Mn2FeSn [P4/mmm], in the Mn2FeGe lattice by r2SCAN (remark: doubtful: it relaxed to a cell whose proportions differ from the given one's by over 8%) -> net moment 2.04 μB per atom [observed: unstrained Mn2FeSn (alloy, P63/mmc): saturation moment per atom = 1.045 μB (5 K, neutron powder diffraction)]
CsCl-type iron monoaluminide, sheared by +3% between the [001] and [110] axes by PBEsol -> net moment 0.34 μB per atom
TiTa2Fe3 [P4/mmm] by LDA -> net moment 0.25 μB per atom
FeIrZn4 [C2/m] by PBEsol -> net moment 0.00 μB per atom
V2AlO6 [C2/m], in the V2InO6 lattice by r2SCAN -> net moment 0.11 μB per atom
TiCoIrPt [P4_222] by PBEsol -> net moment 0.38 μB per atom
RbMgCrF6 [P312] by PBEsol+SOC -> net moment 0.33 μB per atom
L21 Co2MnGa by PBEsol -> net moment 1.02 μB per atom [observed: saturation moment per atom = 1.012 μB (L21 full Heusler (Cu2MnAl type), magnetometry)]
CrAlF6 [P4/mmm], magnetic moments in a 120° spiral by WC -> net moment 0.00 μB per atom
CrPt3 [I4/mmm], spins alternating (100) planes by MVS -> net moment 0.00 μB per atom [observed: CrPt3 (Cu3Au type, Pm-3m): saturation moment per atom = 0.545 μB (0 K, ordered state)]
MnFe2Co4Ni2 [P3m1] by rVV10 (remark: doubtful) -> net moment 1.06 μB per atom
Cs4IrS4 [C2/m], -1.5% strain applied along the [100] axis by r2SCAN (remark: not the ground state) -> net moment 0.33 μB per atom